First-principles data

| Formula | Symmetry | System | Functional | Remark | Result | measured |
|---|---|---|---|---|---|---|
| Co4 Ir1 Nb1 | F-43m, cubic | Ir_Co^0 defect, 24-atom supercell, referenced to the pure elements | MACE-MPA-0 (machine-learned potential) | - | E_form 0.24 eV | - |
| Cd3 Mg3 Se4 Te2 | P3m1, trigonal | As_Te defect (next to 4 Cd), substitution level 1/8 | HSE06 hybrid DFT | - | calculated energy gap between occupied and unoccupied states 0.000 eV | - |
| Cu4Zn8Sn | C2/m | neutral Cu-on-Zn antisite (10-fold site), 26-atom cell | BEEF-vdW | - | density of states N(E) averaged over approximately EF ± 0.4 eV 0.294 states/eV per atom | - |
| Fe1 Sb1 V1 (10-10) surface | P63/mmc, hexagonal | t_film = 11.3 Å | r2SCAN+rVV10 | - | work function Φ 4.42 eV | - |
| C7 Hf8 N1 Zr2 | Cc, monoclinic | two widely spaced dopants | r2SCAN meta-GGA | - | density of states N(E) averaged over approximately EF ± 0.4 eV 0.287 states/eV per atom | - |
| K2 Po2 Zn1 | Ibam, orthorhombic | V_Zn^0 defect, 30-atom supercell, referenced to the pure elements | GGA-PBEsol | - | E_form 1.77 eV | - |
| Ge2 Ir1 Ni1 | Pmc21, orthorhombic | - | GGA-PBEsol | - | wavenumber of the lowest-lying optical phonon at the Brillouin zone centre (negative if imaginary) 91.35 cm⁻¹ | - |
| SrAl2Se4 | Cccm | Ge substituting for Al, 1 in 16 | GGA-PBEsol | - | substitutional energy 2.32 eV | - |
| Ba1 F6 Ni1 (11-20) surface | R-3m, rhombohedral | t_film = 11.0 Å | SevenNet-0+D3(BJ) (machine-learned potential) | - | surface energy per unit area 0.28 J m-2 | - |
| S4 Se2 Sn3 | Cm, monoclinic | - | MACE-MPA-0+D3(BJ) (machine-learned potential) | - | B0 37 GPa | - |
| Co1 Cu1 Ni4 (101) surface | P4/mmm, tetragonal | t_film = 7.2 Å | EAM (force field) | - | surface energy per unit area 2.00 J m-2 | - |
| P1 Si1 Te2 Y4 | P2/m, monoclinic | P_Si^0 defect, 32-atom supercell, referenced to the pure elements | HSE06 hybrid DFT | doubtful: it includes the strain energy of another functional's geometry | E_form -1.84 eV | - |
| Ba3 Ca1 | C2/m, monoclinic | Sr_Ca defect, substitution level 1/8 | r2SCAN meta-GGA | - | density of states N(E) averaged over approximately EF ± 0.4 eV 1.732 states/eV per atom | - |
| As2 Sn2 Sr1 | R-3m, rhombohedral | - | HISS+SOC | doubtful: the gap is so narrow that the bands may be crossed or inverted | calculated lowest direct bandgap 0.056 eV | - |
| Mo8 Ta1 W2 (001) surface | C2/m, monoclinic | t_film = 5.9 Å | HSE06 hybrid DFT | - | calculated energy gap 0.00 eV | - |
| Be2 Se1 Te1 (110) surface | I-42d, tetragonal | t_film = 9.5 Å | WC | - | electron affinity 2.02 eV | - |
| As3 In6 P2 Sb1 | C2, monoclinic | In_As^0 defect (site 3 of 3), 36-atom supercell | HSE06 hybrid DFT | doubtful: the run may have ended in a false, metastable or unconverged electronic or spin state | calculated energy gap between occupied and unoccupied states 0.000 eV | - |
| Al1 In3 P2 Sb2 | Fmm2, orthorhombic | Sb_i^0 defect, 32-atom supercell | GGA-PBEsol | - | calculated energy gap between occupied and unoccupied states 0.000 eV | - |
| Ta2Fe3Co | - | (10-10) film, about 12 Å thick (on the ordered crystal's own axes) | vdW-DF2 | - | net magnetization 0.52 Bohr magnetons per atom | - |
| Cl6 Hg1 Pt1 | C2/m, monoclinic | isolated sheet, 2L | HISS | - | electron affinity 5.14 eV | - |
| Ag2 Co1 F7 Sc1 | Imma, orthorhombic | - | r2SCAN meta-GGA | not the ground state; doubtful: the run may have ended in a false, metastable or unconverged electronic or spin state | unit-cell parameter a 7.410 Å; b lattice parameter 10.61 Å; c-axis lattice parameter 7.807 Å | a = 7.497, b = 10.64, c = 7.789 Å (powder, on the paper's own axes) |
| Cs1 Nb1 O8 P2 | C2/m, monoclinic | H_i^0 defect, 36-atom supercell, referenced to the pure elements | PET-OMat-S (machine-learned potential) | - | E_form 0.01 eV | - |
| S1 Se3 Ta1 W1 | P3m1, trigonal | Ga_W defect (next to 6 Se), substitution level 1/6 | MS-B86bl | doubtful: it includes the strain energy of another functional's geometry | substitutional energy 3.47 eV | - |
| TiNbSi | P-62m | (10-10) surface, 11.7 Å film | HSE06 hybrid DFT | - | work function Φ 4.00 eV | - |